{"formula": "trigonal Ga2Al4PAs5", "sg": "P3m1", "case": "Hg_Ga (site 1 of 2), 25% Hg substitution", "xc": "r2SCAN", "calculated largest energy gap near the Fermi level [eV]": 0.353, "calculated E_gap (HOMO-LUMO) [eV]": 0.000}
{"formula": "MgSiP2O8", "sg": "Amm2", "case": "neutral P vacancy (site 1 of 2), 24-atom cell", "xc": "SCAN", "calculated largest energy gap near the Fermi level [eV]": 3.202, "calculated E_gap (HOMO-LUMO) [eV]": 0.000}
{"formula": "monoclinic AlB7N8", "sg": "Cm", "case": "neutral Va_B (site 3 of 7), simulation box of 48 atoms", "xc": "PBE0", "remark": "doubtful: the moment doesn't fit the electron count, so bands are partly filled on this k-mesh", "calculated largest energy gap near the Fermi level [eV]": 2.941, "calculated E_gap (HOMO-LUMO) [eV]": 0.000, "cell spin magnetic moment [μB]": 2, "largest single-site spin moment (m_max) [μB]": 0.544}
{"formula": "orthorhombic strontium calcium titanium oxide (SrCaTi2O6)", "sg": "Cmcm", "case": "Fe_Ti, 25% Fe substitution", "xc": "HSE06", "remark": "doubtful: the run may have ended in a false, metastable or unconverged electronic or spin state", "calculated largest energy gap near the Fermi level [eV]": 1.840, "calculated E_gap (HOMO-LUMO) [eV]": 1.840, "cell spin magnetic moment [μB]": 2, "largest single-site spin moment (m_max) [μB]": 1.928}
{"formula": "sulvanite Cu3NbS4", "sg": "P-43m", "case": "Pb_Cu, 1/12 substitution", "xc": "PBEsol", "calculated largest energy gap near the Fermi level [eV]": 0.886, "calculated E_gap (HOMO-LUMO) [eV]": 0.090}
{"formula": "rhombohedral scandium bismuth aluminum oxide (ScBi2AlO6)", "sg": "R3", "xc": "r2SCANh", "calculated largest energy gap near the Fermi level [eV]": 4.055, "calculated E_gap (HOMO-LUMO) [eV]": 4.055}
{"formula": "Cd2ZnS2Se", "sg": "P3m1", "case": "Ga substituting for Zn, 1 in 4", "xc": "PBE", "calculated largest energy gap near the Fermi level [eV]": 0.259, "calculated E_gap (HOMO-LUMO) [eV]": 0.000}
{"formula": "trigonal TiSiC2", "sg": "P3m1", "case": "Ta_Ti (site 2 of 3), 1/9 substitution", "xc": "PBEsol", "remark": "doubtful: the moment doesn't fit the electron count, so bands are partly filled on this k-mesh", "calculated largest energy gap near the Fermi level [eV]": 0.471, "calculated E_gap (HOMO-LUMO) [eV]": 0.000}
{"formula": "monoclinic Al14GeP12As3", "sg": "Cm", "xc": "PBE", "calculated largest energy gap near the Fermi level [eV]": 0.999, "calculated E_gap (HOMO-LUMO) [eV]": 0.000}
{"formula": "MgNSe3", "case": "sheet", "xc": "LDA", "calculated largest energy gap near the Fermi level [eV]": 0.541, "calculated E_gap (HOMO-LUMO) [eV]": 0.097}
{"formula": "monoclinic Mo4Te3S5", "sg": "Cm", "case": "Sc_Mo (next to 4 S and 2 Te), 12.5% Sc substitution", "xc": "LDA", "calculated largest energy gap near the Fermi level [eV]": 0.311, "calculated E_gap (HOMO-LUMO) [eV]": 0.000}
{"formula": "trigonal Mg3Cd3SeTe5", "sg": "P3m1", "xc": "HSEsol", "calculated largest energy gap near the Fermi level [eV]": 1.826, "calculated E_gap (HOMO-LUMO) [eV]": 1.826}
{"formula": "cubic barium zirconium tin oxide (Ba2ZrSnO6)", "sg": "Fm-3m", "xc": "B3LYP", "calculated largest energy gap near the Fermi level [eV]": 5.731, "calculated E_gap (HOMO-LUMO) [eV]": 5.731, "experiment": "BaZr0.5Sn0.5O3 (alloy, Pm-3m): band gap = 4.2 eV (UV-vis diffuse reflectance at room temperature)"}
{"formula": "vacancy-ordered double perovskite Cs2ZrI6", "xc": "PBEsol0", "calculated largest energy gap near the Fermi level [eV]": 3.403, "calculated E_gap (HOMO-LUMO) [eV]": 3.403}
{"formula": "trigonal gallium aluminum nitride (Ga2AlN3)", "sg": "P3m1", "case": "+4.5% in-plane biaxial strain, (0001)-oriented (pseudocubic {111})", "xc": "PBE0", "calculated largest energy gap near the Fermi level [eV]": 3.641, "calculated E_gap (HOMO-LUMO) [eV]": 3.641, "experiment": "Ga2AlN3 (alloy, P63mc): band gap = 4.09 eV (film, photoluminescence peak)"}
{"formula": "SbSBr", "sg": "Pnma", "xc": "HSE06@PBE", "calculated largest energy gap near the Fermi level [eV]": 2.360, "calculated E_gap (HOMO-LUMO) [eV]": 2.360, "experiment": "optical gap = 2.2 eV (approximate, light absorption)"}
{"formula": "rutile-type SiO2", "case": "neutral Va_Si, simulation box of 24 atoms", "xc": "LDA", "remark": "doubtful: the moment doesn't fit the electron count, so bands are partly filled on this k-mesh", "calculated largest energy gap near the Fermi level [eV]": 5.514, "calculated E_gap (HOMO-LUMO) [eV]": 0.000, "experiment": "undoped SiO2 (P42/mnm): optical gap = 8.75 eV (single crystal, 290 K, optical absorption threshold)"}
{"formula": "KLaTe2", "sg": "R-3m", "case": "neutral K interstitial, 28-atom cell", "xc": "HSE06", "calculated largest energy gap near the Fermi level [eV]": 2.154, "calculated E_gap (HOMO-LUMO) [eV]": 0.000, "cell spin magnetic moment [μB]": 1, "largest single-site spin moment (m_max) [μB]": 0.102}
{"formula": "hexagonal tungsten molybdenum selenide (WMoSe4)", "sg": "P-6m2", "case": "neutral Mo_W, biaxial ε_∥ = +0.75% on (0001), 24 atoms/cell", "xc": "PBE+D3(BJ)", "calculated largest energy gap near the Fermi level [eV]": 0.752, "calculated E_gap (HOMO-LUMO) [eV]": 0.752, "experiment": "Mo0.5W0.5Se2 (monolayer, P63/mmc): optical gap = 1.65 eV (monolayer, 12 K, photoluminescence)"}
{"formula": "cubic magnesium zinc oxide (Mg3ZnO4)", "sg": "Pm-3m", "xc": "PBE", "calculated largest energy gap near the Fermi level [eV]": 2.367, "calculated E_gap (HOMO-LUMO) [eV]": 2.367}
{"formula": "orthorhombic Na4Li2MnBrCl7", "sg": "Pmm2", "case": "dopants far apart", "xc": "HSEsol", "calculated largest energy gap near the Fermi level [eV]": 5.005, "calculated E_gap (HOMO-LUMO) [eV]": 5.005, "cell spin magnetic moment [μB]": 10, "largest single-site spin moment (m_max) [μB]": 4.494}
{"formula": "α-NaFeO2-type SrHfN2", "sg": "R-3m", "case": "neutral Sr_i, simulation box of 28 atoms", "xc": "r2SCAN", "calculated largest energy gap near the Fermi level [eV]": 0.977, "calculated E_gap (HOMO-LUMO) [eV]": 0.000}
{"formula": "RbCOF3", "sg": "P21/c", "case": "N substituting for O, 1 in 4", "xc": "PBE", "calculated largest energy gap near the Fermi level [eV]": 3.902, "calculated E_gap (HOMO-LUMO) [eV]": 0.831}
{"formula": "trigonal cadmium zinc oxide (CdZnO2)", "sg": "P3m1", "case": "neutral Va_O (next to 1 Cd and 3 Zn), simulation box of 36 atoms", "xc": "vdW-DF2", "calculated largest energy gap near the Fermi level [eV]": 0.773, "calculated E_gap (HOMO-LUMO) [eV]": 0.773}
{"formula": "triclinic zinc gallium aluminum oxide (Zn2GaAl3O8)", "sg": "P1", "case": "neutral Al_Zn (site 2 of 2), simulation box of 28 atoms", "xc": "LDA", "calculated largest energy gap near the Fermi level [eV]": 2.634, "calculated E_gap (HOMO-LUMO) [eV]": 0.000}
{"formula": "monoclinic SnSiO4", "sg": "Pc", "case": "neutral Va_O (site 3 of 4), simulation box of 24 atoms", "xc": "HSE06@PBE", "calculated largest energy gap near the Fermi level [eV]": 4.590, "calculated E_gap (HOMO-LUMO) [eV]": 4.590}
{"formula": "orthorhombic magnesium zinc sulfide (Mg5ZnS6)", "sg": "Cmmm", "xc": "HSE06@PBE", "calculated largest energy gap near the Fermi level [eV]": 2.416, "calculated E_gap (HOMO-LUMO) [eV]": 2.416}
{"formula": "cubic KNaGeF6", "sg": "F-43m", "case": "O_F, 16.7% O substitution", "xc": "HSE06@PBE", "remark": "doubtful", "calculated largest energy gap near the Fermi level [eV]": 3.567}
{"formula": "trigonal W2SSe3", "sg": "P3m1", "case": "neutral Va_Se (site 1 of 3), simulation box of 24 atoms", "xc": "HSE06@PBE", "calculated largest energy gap near the Fermi level [eV]": 1.041, "calculated E_gap (HOMO-LUMO) [eV]": 1.041}
{"formula": "rhombohedral scandium indium yttrium oxide (ScInY2O6)", "sg": "R3", "case": "Zn_Y (site 2 of 2), 12.5% Zn substitution", "xc": "PBEsol", "calculated largest energy gap near the Fermi level [eV]": 3.586, "calculated E_gap (HOMO-LUMO) [eV]": 0.000}
{"formula": "trigonal Ge5Si3", "sg": "P3m1", "xc": "r2SCAN", "calculated largest energy gap near the Fermi level [eV]": 0.691, "calculated E_gap (HOMO-LUMO) [eV]": 0.691}
{"formula": "cubic BN", "sg": "F-43m", "case": "neutral N_i, simulation box of 32 atoms", "xc": "LDA", "calculated largest energy gap near the Fermi level [eV]": 1.911, "calculated E_gap (HOMO-LUMO) [eV]": 0.000, "experiment": "undoped BN (cubic, F-43m): band gap = 6.4 eV"}